1. PbSrTi2O6 (P4/mmm), on the lattice of PbCaTi2O6: DFT-HSE06 computed minimum direct band gap 2.761 eV
2. Co7 Ge6 Sc4 (Im$\bar{3}$m), +0.8% uniaxial deformation along [111]: DFT-r2SCAN mean atomic volume 13.9 Å³ per atom
3. GaAlSe3 (R3c): DFT-PBEsol (remark: doubtful: it includes the strain energy of another functional's geometry) heat of formation -0.60 eV/atom
4. Au2 Co1 Ni1 Sn4 (P2/m), (100)-plane biaxial strain: +3%: LAK average DOS within approximately ±0.2 eV of the Fermi level 0.462 states/eV per atom
5. Hf1 O8 Zr3 (Pmm2), (100)-plane biaxial strain: +0.8%: DFT-r2SCAN (remark: doubtful) hole effective mass m$_h$* harmonically averaged over directions 1.285 m0
6. TlNdTe2 (R-3m): DFT-PBEsol average DOS within approximately ±0.2 eV of the Fermi level 1.491 states/eV per atom, mean Fermi velocity ⟨v$_F$⟩ 0.846 10⁵ m/s, electron spin polarization in an energy window around E$_F$ 95.46 %, largest local magnetic moment (spin contribution) 3.023 μB
7. LiAuF6 (R-3), +0.8% biaxial strain in the (0001) plane: DFT-PBEsol (remark: without LO-TO splitting) highest-frequency Γ mode without LO–TO splitting 614 cm-1
8. Cl6 Cu1 Fe1 K2 (P4/mmm): DFT-PBEsol net magnetic moment μ 0.44 μB/atom
9. As1 B2 Ga1 N2 (Cm), (001)-plane biaxial strain: +2.4%: DFT (LDA) lattice parameter a 10.01 Å, cell length b 3.092 Å, lattice constant c 4.337 Å, mass per unit volume 5.305 g/cm3, mean nearest-neighbour distance 1.725 Å, shortest bond length from N to its first coordination sphere 1.565 Å
10. Cr1 Rh3 (Pm$\bar{3}$m): DFT-PBEsol (remark: without LO-TO splitting) highest-frequency Γ mode without LO–TO splitting 236 cm-1
11. As2 Mo2 O1 (R$\bar{3}$m), -1.5% uniaxial deformation along [0001]: DFT-PBEsol average DOS within approximately ±0.2 eV of the Fermi level 0.691 states/eV per atom, energy difference ΔE with respect to the unstrained lattice 2.745 meV/atom, σ$_{uniaxial}$ (tensile > 0) -3.012 GPa
12. Rb2SnBr4Cl2 (I4/mmm): AM05 mean atomic volume 34.7 Å³ per atom
13. Li8HfO6 (R-3), at 2.5 GPa: DFT-PBEsol (remark: doubtful) conduction-band effective mass 1.50 m0
14. B4 Cd1 Cu1 H16 (Cmm2): PET-OMat-S (machine-learned potential) (remark: without LO-TO splitting) highest-frequency Γ mode without LO–TO splitting 2580 cm-1
15. Cl1 P1 Zr1 (P3m1): DFT (LDA) mean atomic volume 22.0 Å³ per atom
16. half-Heusler TiPtGe (F$\bar{4}$3m), (001)-plane biaxial strain: -0.8%: PBE+SOC (remark: doubtful) conduction-band effective mass 0.49 m0
17. Mo1 S4 Sn1 (Cm), (100) in-plane biaxial strain of -4.5%, no out-of-plane cell relaxation: revPBE average DOS within approximately ±0.2 eV of the Fermi level 0.346 states/eV per atom
18. As2 Nb2 O9 Pb1 (I4/mmm): MACE-MPA-0+D3(BJ) (machine-learned potential) mean atomic volume 13.1 Å³ per atom
19. Ge1 Hf1 O4 (Cmmm): LDA (VWN) computed band gap 1.36 eV
20. Ge7 Sn5 (C2), (010) in-plane biaxial strain of +3%, no out-of-plane cell relaxation: DFT-HSE06 computed band gap 0.20 eV
21. Al4 As2 P1 Sb1 (Pm), (001) in-plane biaxial strain of -3%, no out-of-plane cell relaxation: DFT-PBE energy difference ΔE with respect to the unstrained lattice 23.59 meV/atom, direction-averaged in-plane stress σ$_{ip}$ (positive for tension) -5.487 GPa
22. Mo2 Re1 S8 W1 (Imm2), (010)-plane biaxial strain: +2.4%: rev-vdW-DF2 (remark: doubtful) average DOS within approximately ±0.4 eV of the Fermi level 0.260 states/eV per atom
23. zirconium triselenide (ZrSe$_3$) (P2$_1$/m), +1% uniaxial deformation along [010]: r2SCAN+D3(BJ) lattice parameter a 5.418 Å, cell length b 3.797 Å, lattice constant c 9.445 Å, mass per unit volume 5.658 g/cm3, mean nearest-neighbour distance 2.542 Å, shortest bond length from Se to its first coordination sphere 2.345 Å; vs experimental value: ZrSe3 (P21/m): a = 5.411, b = 3.749, c = 9.44 Å (on the paper's own axes)
24. Ge1 Si1 (Pm), +1.6% uniaxial deformation along [010], cell otherwise fixed: DFT-PBE energy difference ΔE with respect to the unstrained lattice 2.531 meV/atom, σ$_{uniaxial}$ (tensile > 0) 2.345 GPa